Computed values

Formula & Space group & Case & Theory & Remark & Calculated direct band gap [eV] & experiment \\
\hline
orthorhombic SiSe2 & Ibam & - & BEEF-vdW & - & 2.26 & - \\
rhombohedral Fe$_2$LuO$_4$ & R$\bar{3}$m & - & DFT-HSE06 & - & 1.35 & optical gap 0.5 eV (roughly, the onset of charge transfer from Fe²⁺ to Fe³⁺, at an unstated temperature, from optical transmittance, on a single crystal) \\
orthorhombic CdSb (cadmium antimonide) & Pbca & on the r2SCAN+rVV10 structure & G0W0@r2SCAN & - & 0.73 & - \\
orthorhombic SrZrO$_3$ (strontium zirconate) & Pnma & on the r2SCAN structure & LC-ωPBE & - & 10.91 & - \\
hexagonal Bi$_2$Ge$_3$O$_9$ & P6$_3$/m & - & MS2 & - & 3.23 & - \\
orthorhombic YFeO3 & Pnma & - & HSE06+D3 & - & 3.63 & band gap 2.6 eV (n-type electrode) \\
DyVO4 & I41/amd & on the r2SCAN structure & HISS & 4f levels left out & 5.20 & band gap 3.72 eV (powder, diffuse reflectance) \\
orthorhombic Cd$_2$SnO$_4$ (cadmium stannate) & Pbam & on the r2SCAN structure & QSGW & - & 3.40 & - \\
monoclinic B$_{11}$Li$_6$O$_{22}$Rb$_5$ & C2 & on the r2SCAN structure & DD-r2SCANH with spin-orbit coupling & - & 8.75 & - \\
rock-salt YN & Fm-3m & on the r2SCAN structure & DFT-HSE06 & - & 1.56 & smallest direct gap 1.45 eV (powder, optical absorption edge) \\
rhombohedral boron carbide & R$\bar{3}$m & on the r2SCAN structure & QSGW & - & 2.93 & band gap 2.0 eV (icosahedral) \\
cubic Bi$_{12}$SiO$_{20}$ (bismuth silicon oxide) & I23 & - & HSE06+D3 & - & 3.95 & - \\
tetragonal CaWO$_4$ (calcium tungstate) & I4$_1$/a & - & SCAN & - & 4.66 & - \\
LiAl(PO4)(OH) & P-1 & - & r2SCAN+D4 & - & 6.87 & - \\
chalcopyrite cadmium silicon arsenide & - & - & r2SCANh & - & 1.61 & band gap 1.6 eV \\
dreyerite (bismuth vanadate) & - & - & HSE06+D3 & - & 3.73 & - \\
orthorhombic perovskite lanthanum gallate & - & on the r2SCAN structure & QSGW & - & 7.25 & band gap 4.4 eV \\
cubic S$_4$TaTl$_3$ & I$\bar{4}$3m & on the r2SCAN+rVV10 structure & GLLB-SC & - & 4.25 & band gap 2.6 eV \\
monoclinic AsRb$_3$S$_{11}$Ta$_2$ & Cc & on the r2SCAN+rVV10 structure & B3LYP & - & 3.26 & optical gap 2.21 eV (powder, electronic absorption spectroscopy) \\
CaB4O7 & P21/c & - & rev-vdW-DF2 & - & 5.68 & - \\
trigonal Ba$_5$O$_{15}$Ta$_4$ & P$\bar{3}$m1 & on the r2SCAN structure & evGW0 & - & 5.36 & - \\
monoclinic B$_5$CdK$_3$O$_{10}$ & P2$_1$/c & on the r2SCAN structure & G0W0@r2SCAN & - & 7.16 & - \\
cubic zirconia & Fm$\bar{3}$m & - & PBE0 & - & 6.18 & ZrO2 (monoclinic, P21/c): smallest direct gap 5.3 eV (electron energy loss spectroscopy) \\
Na6Si3OS8 & P21/c & on the r2SCAN structure & DD-r2SCANH & - & 5.99 & - \\
forsterite (magnesium orthosilicate) & - & on the r2SCAN structure & QSGW with the vertex & - & 9.48 & band gap 8.7 eV (forsterite, 300 K, normal-incidence specular reflectance) \\
orthorhombic Pd(IO$_3$)$_2$ (palladium iodate) & Pbca & - & vdW-DF2 & - & 1.05 & - \\
cubic double perovskite barium zinc tungstate & - & - & PBE0 & - & 5.40 & - \\
rhombohedral VCl$_3$ (vanadium(III) chloride) & R$\bar{3}$ & - & B3LYP & - & 2.93 & VCl3 (R-3): band gap 2.08 eV (film, 1 layer, 4.3 K, scanning tunnelling spectroscopy) \\
orthorhombic Bi$_2$Pb$_3$S$_6$ & Cmcm & - & r2SCANh & it relaxed far from the starting structure & 1.37 & - \\
rock salt terbium nitride & - & - & r2SCAN+D3 & 4f levels left out & 0.60 & - \\
CdSc2S4 & Fd-3m & - & SCAN & - & 1.33 & optical gap 2.3 eV (spinel, optical absorption) \\
monoclinic Hg$_3$Te$_4$Tl$_2$ & C2/c & on the r2SCAN+rVV10 structure & evGW0 & - & 1.49 & optical gap 0.9 eV (at an unstated temperature) \\